Computed values

| compound | space group | system | theory | remark | volume [Å³ per atom] | lab value |
|---|---|---|---|---|---|---|
| RuRh8 | I4/mmm | -1% biaxial strain in the (001) plane | PBEsol | - | 13.3 | - |
| C6H8N8O8 | C2/m | at 1.5 GPa | HSE06+D3 | - | 9.0 | C6H8N8O8 (C2/m) at ambient pressure: volume 9.69 Å³/atom (294 K, diffraction) |
| Ca2CdTe3 | Immm | - | PET-OMAD-S (machine-learned potential) | - | 29.9 | - |
| ordered Zn0.75Hg0.25S0.5Se0.5 | R3m | - | PBEsol | - | 22.3 | - |
| TaVIr6 | P-6m2 | - | MACE-MPA-0 (machine-learned potential) | - | 14.6 | - |
| chalcopyrite-type CuPN2 | - | - | MS0 | - | 9.5 | - |
| SbAs5S3Se6 | Cm | +3% uniaxial strain along [100] | PET-OMAD-S+D3(BJ) (machine-learned potential) | - | 21.1 | - |
| CoNiPt2 | Pmmm | Pmmm order with 50% unlike pairs | EAM (force field) | - | 12.8 | - |
| CB4Cl6O | R3m | at 0.5 GPa | r2SCAN+D3(BJ) | - | 20.2 | CB4Cl6O (R3m) at ambient pressure: volume 22.69 Å³/atom (292 K, diffraction) |
| TlCuO2 | P63/mmc | +1.5% biaxial strain in the (0001) plane | r2SCAN | - | 15.6 | - |
| C10H10FeN4O10 | P-1 | - | rVV10 | - | 9.9 | volume 10.39 Å³/atom (298 K, diffraction) |
| Sc3TiAl2O9 | P-3m1 | - | MACE-MPA-0 (machine-learned potential) | - | 10.5 | - |
| indium arsenide | Cmcm | - | PET-MAD-S 1.6 (machine-learned potential) | doubtful | 23.8 | InAs (F-43m): volume 27.79 Å³/atom (diffraction) |
| AgScInAl | Pmmm | +0.75% uniaxial strain along [010] | r2SCAN | - | 19.4 | - |
| Ti6CrSb2 | Amm2 | +1% uniaxial strain along [001] | PBEsol | - | 17.2 | - |
| YIr3Si2 | P6/mmm | - | PBEsol | - | 16.0 | - |
| ScAu4As2 | P42/mnm | - | r2SCAN | - | 19.2 | - |
| NbW | Amm2 | +0.8% uniaxial strain along [001] | PBEsol | - | 16.5 | - |
| CaTe | Pm-3m | at 1.5 GPa | SevenNet-l3i5 (machine-learned potential) | - | 29.2 | CaTe (Fm-3m) at ambient pressure: volume 31.93 Å³/atom (diffraction) |
| V4WC4N | R-3m | - | SevenNet-0 (machine-learned potential) | - | 9.3 | - |
| GdSc2ZnN | P4/mmm | at 7.5 GPa | HSE06 | - | 17.7 | - |
| CdZn2SeTe2 | P3m1 | +0.75% uniaxial strain along [11-20] | MACE-MPA-0 (machine-learned potential) | - | 30.1 | - |
| L12-ordered CoPt3 | - | -1% biaxial strain in the (110) plane | AM05 | - | 13.8 | unstrained CoPt3 (Pm-3m): volume 14.06 Å³/atom (diffraction) |
| LiIn2AsS2 | I-4m2 | - | r2SCAN | - | 24.6 | - |